Computed values

When delafossite LaCuO$_2$ (+1.2% biaxial strain in the (0001) plane) is calculated with SCAN+rVV10, the theoretical E$_g$ is 2.7 eV.

We ran HSE06 hybrid DFT on Hf5 Mo1 (#65) and found that its average volume per atom is 21 Å³/atom.

When chalcopyrite CuAlSe2 (I-42d) (-1% biaxial strain in the (100) plane) is calculated with r2SCAN meta-GGA, the static ε$_r$ is 9. Measurements on unstrained CuAlSe2 (I-42d) find a static permittivity of 8.28 (in the basal plane, polarised infrared reflectivity).

When YGa (Cmcm) is calculated with PET-OMAD-S (machine-learned potential), the Hill shear modulus is 38.08 GPa, the E$_{VRH}$ is 95.45 GPa, the Hill-averaged Poisson ratio is 0.253, the polycrystalline longitudinal sound velocity is 4.498 km/s, the v$_t$ (polycrystal) is 2.586 km/s and the Debye temperature from elastic constants is 300.1 K.